MgTe2O5 (Pbcn): calculated and measured properties

### Volume
| source | value | notes |
|---|---|---|
| LDA | 13.82 Å³/atom | calculated |
| BLYP | 15.86 Å³/atom | calculated |
| PBE+D3 | 14.6 Å³/atom | calculated |
| PBE | 15.22 Å³/atom | calculated |
| r2SCAN+D3 | 14.35 Å³/atom | calculated |
| revPBE+D3 | 14.54 Å³/atom | calculated |
| r²SCAN | 14.59 Å³/atom | calculated |
| PBEsol | 14.45 Å³/atom | calculated |
| revPBE | 15.82 Å³/atom | calculated |
| HSE06 | 14.64 Å³/atom | calculated |
| PBE0 | 14.63 Å³/atom | calculated |
| r2SCAN+D4 | 14.38 Å³/atom | calculated |
| r2SCAN+rVV10 | 14.33 Å³/atom | calculated |
| HSE06+D3 | 14.03 Å³/atom | calculated |
| expt. | 14.44 Å³/atom | 295 K, diffraction |

### Static dielectric constant
| source | value | notes |
|---|---|---|
| LDA | 16.8 | calculated |
| r2SCAN0 | 13.7 | calculated |
| r2SCANh | 14.2 | calculated |
| r²SCAN | 14.6 | calculated |
| PBE0 | 14 | calculated |
| r2SCAN+D4 | 14.7 | calculated |
| B3LYP | 14 | calculated |
| r2SCAN+rVV10 | 14.8 | calculated |
| BLYP | 15.9 | calculated |
| PBEsol | 16.2 | calculated |
| RPBE | 15.4 | calculated |
| PBE | 15.8 | calculated |
| HSE06 | 14.2 | calculated |
| r2SCAN+D3 | 14.7 | calculated |
| expt. | 10.5 | ceramic, at 5.3 GHz |